DFT results

Calculations on orthorhombic Ca₃Ag₂Sn₃(041) surface (Cmcm) with DFT-r2SCAN yield an E_surf of 0.7 J m-2. Calculations on orthorhombic NbFe₂B₄ (Immm) with DFT-r2SCAN yield a bulk modulus of 243 GPa. Calculations on tetragonal Mg₂SnGeP₄ (I4̄) with r²SCAN+rVV10 yield a κ_lat along the a axis at 300 K from the phonon Boltzmann equation in r2SCAN of 16.93 W m⁻¹ K⁻¹, a κL along b at 300 K (r2SCAN, phonon BTE) of 16.93 W m⁻¹ K⁻¹, a c-axis phonon thermal conductivity κph at T = 300 K (Boltzmann transport equation, r²SCAN meta-GGA) of 18.39 W m⁻¹ K⁻¹, a Λ50 at 300 K (phonon BTE, r2SCAN) of 204.3 nm, a κL (avg., isotopically pure, 300 K, r2SCAN-BTE) of 18.35 W m⁻¹ K⁻¹ and a 4-phonon to total scattering rate ratio for heat-carrying modes (phonon BTE, r2SCAN, 300 K) of 6.8 %. With DFT-r2SCAN, we obtain for the (110) surface of Bi3SbO7 (P-1) a VBM depth below vacuum of 5.0 eV. Calculations on orthorhombic Tb₂ZrSe₅ (Pnma) with DFT-r2SCAN yield a largest principal value of the r2SCAN BTE lattice thermal conductivity tensor at 300 K of 1.94 W m⁻¹ K⁻¹. With Boltzmann equation in r²SCAN+rVV10, we obtain for tetragonal LiCuAl₂Te₄ (I4̄) a fractional contribution of intermode tunnelling to κph at T = 300 K from the phonon Boltzmann equation in r2SCAN of 0.75 %, a r2SCAN Boltzmann-transport lattice thermal conductivity anisotropy (highest/lowest direction) at 300 K of 1.04, a κ_lat along the lowest-conductivity axis (T = 300 K, BTE, r²SCAN) of 7.00 W m⁻¹ K⁻¹, a mean relative spectral width of the phonon modes at 300 K from Boltzmann transport theory at the r²SCAN level of 1.15 % and a lattice thermal conductivity (κxx + κyy + κzz)/3 at 300 K (r2SCAN, BTE) of 7.10 W m⁻¹ K⁻¹. With DFT-r2SCAN, we obtain for cubic Fe₂₁Al₂B₆(110) surface (Fm3̄m) an E_surf of 2.5 J m-2. Calculations on tetragonal AgCuInGaTe₄ (I4̄) with Boltzmann equation in r²SCAN yield a fractional contribution of intermode tunnelling to κph at T = 300 K from the phonon Boltzmann equation in r2SCAN of 2.34 %, a r2SCAN Boltzmann-transport lattice thermal conductivity anisotropy (highest/lowest direction) at 300 K of 1.07, a κ_lat along the lowest-conductivity axis (T = 300 K, BTE, r²SCAN) of 3.44 W m⁻¹ K⁻¹, a mean relative spectral width of the phonon modes at 300 K from Boltzmann transport theory at the r²SCAN level of 2.07 %, a lattice thermal conductivity (κxx + κyy + κzz)/3 at 300 K (r2SCAN, BTE) of 3.59 W m⁻¹ K⁻¹ and a mean phonon thermal conductivity κph at 300 K and 50 nm grain size calculated with the r2SCAN functional of 1.3 W m⁻¹ K⁻¹. With r²SCAN+rVV10, we obtain for orthorhombic Nb₄SiTe₄ (Pbam) a crystal density of 6.39 g/cm³, an E_compound − E_competing phases of -98 meV/atom, a cohesive energy Ec of 5.37 eV atom⁻¹ and an electronic DOS g(EF) of 0.13 per eV per atom. Calculations on hexagonal Ta₂Ni₃Ga(101̄2) surface (P6₃/mmc) with DFT-r2SCAN yield an E_vac − EF of 4.1 eV. With r²SCAN+rVV10, we obtain for Au4InSb3 (Cmmm) a shear modulus of 21 GPa and a tensile modulus of 59 GPa. Calculations on α-ThNi₂P₂ with DFT-r2SCAN yield a middle principal plasma frequency normalised by the highest of 0.87, an integrated solar absorptance A_sol of an optically flat surface of 49 %, a light transmittance τv of a layer of thickness 200 nm under daylight illumination of 0.00 %, a plasmonic quality factor −ε1/ε2 at 555 nm of 0.00, an optical reflectance for 555 nm light of 43 % and a ΔR between polarizations at 555 nm of 5 points. As measured, Ni2Mo3O8 (P63mc) has an ordered moment of 1.47 μB (hexagonal, polar honeycomb M2Mo3O8 type, single crystal, for Ni, 2 K, single-crystal neutron diffraction). Calculations on Ni2Mo3O8 (P63mc) with r²SCAN+U (remark: the magnetic order is undecided) yield a maximum local magnetic moment of 1.70 Bohr magnetons, a saturation magnetisation μ_0M_s of 0.33 T and an energy change from FM to the most stable non-FM ordering of -1 meV per magnetic atom. With DFT-r2SCAN, we obtain for cubic Y₃GaC (Pm3̄m) a net magnetization of 0.0 μB per atom. Calculations on monoclinic Lu₂HgO₄ (C2/m) with DFT-r2SCAN yield a ΔHf of -2.9 eV atom⁻¹. With DFT-r2SCAN, we obtain for orthorhombic Sr2Ge (Pnma) a maximum M2 (longitudinal acoustic mode) of 51.10 10⁻¹⁵ s³/kg, a largest Brillouin scattering figure of merit n⁷p²/ρv of 1713.5 10⁻⁹ m² s/kg, a pressure derivative of the average refractive index (dn/dP) of -13.57 10⁻³ per GPa and a stress-optical constant C_max of 40.29 per TPa.